First-principles data

[optB86b-vdW] wolframite-type indium vanadate (P2/c), biaxially strained by +0.75% in the (100) plane: calculated smallest direct gap = 1.579 eV
[HSEsol] Cu2HgSnTe4 (I-42m), under +2.25% shear between [110] and [001]: calculated smallest direct gap = 0.265 eV
[GW (G0W0@r2SCAN)] GaBNAs (P-6m2), +1% (0001) biaxial strain, out-of-plane dimension fixed: calculated smallest direct gap = 0.618 eV
[GW (G0W0@r2SCAN)] YScAl2N4 (P2/m), +3.6% biaxial strain in the (001) plane (remark: doubtful: the result may have an error that comes from the set-up or the analysis): calculated smallest direct gap = 1.877 eV
[r2SCAN] ordered In0.5Al0.5Sb (P-4m2), at 1 GPa: calculated smallest direct gap = 1.069 eV
[HSE06] CdSbS2Br (C2/m): calculated smallest direct gap = 2.325 eV
[LDA] molybdenum(VI) oxide (MoO3) (P6_3), biaxially strained by -2.4% in the (10-10) plane: calculated smallest direct gap = 2.404 eV; vs experimental value: MoO3 (orthorhombic alpha-MoO3, Pnma): smallest direct gap = 3.2 eV (nanostructure, diffuse reflectance spectroscopy)
[r2SCANh] Mg2Pb2SnS5 (R3m), at 1 GPa: calculated smallest direct gap = 1.433 eV
[r2SCAN+D3(BJ)] Mo3S2SeTe3 (Cm), at 6 GPa: calculated smallest direct gap = 0.968 eV
[HSE06] ordered MgS0.4Se0.2Te0.4 (R3m): calculated smallest direct gap = 2.388 eV, hole mass (harmonic mean over directions) = 0.507 m_e
[B1WC] KYTe2 (R3m): calculated smallest direct gap = 2.953 eV
[sX-LDA] La2Zn2PSbO2 (P4mm), +1.5% uniaxial strain along [100]: calculated smallest direct gap = 0.550 eV
[rSCAN] Hf2SnSe6 (P-3m1), biaxially strained by +1.5% in the (0001) plane: calculated smallest direct gap = 1.470 eV
[HSE06] BaHfV2O8 (P-3m1), +2% biaxial strain in the (10-10) plane, other dimensions held: calculated smallest direct gap = 4.524 eV
[HISS+SOC] MgCdZn3Se5 (R3m): calculated smallest direct gap = 2.379 eV
[HSE06] ZnSnN2 (R-3m): calculated smallest direct gap = 2.155 eV
[PBEsol] HfSn2PtS8 (C2/m), biaxially strained by -3% in the (100) plane: calculated smallest direct gap = 0.553 eV
[GLLB-SC] B4PAs2Sb (Pmm2), +1% (100) biaxial strain, out-of-plane dimension fixed: calculated smallest direct gap = 1.022 eV
[HSE06] ordered In0.75Al0.25P0.5Sb0.5 (Pmm2): calculated smallest direct gap = 0.788 eV
[DD-RSH-CAM+SOC] ZrSe2Br2 (C2/m), biaxially strained by -3.6% in the (001) plane: calculated smallest direct gap = 2.535 eV
[r2SCAN+SOC] Pb2Cd2S3Te (Pm), +4.5% uniaxial strain along [010]: calculated smallest direct gap = 1.388 eV
[optB86b-vdW] Ca4SnTe5 (I4/mmm): calculated smallest direct gap = 0.765 eV
[LDA] WSTe (P-3m1), +2.4% (0001) biaxial strain, out-of-plane dimension fixed: calculated smallest direct gap = 1.241 eV
[PBEsol] MgMoN2 (P63/mmc), +2.4% biaxial strain in the (11-20) plane: calculated smallest direct gap = 1.550 eV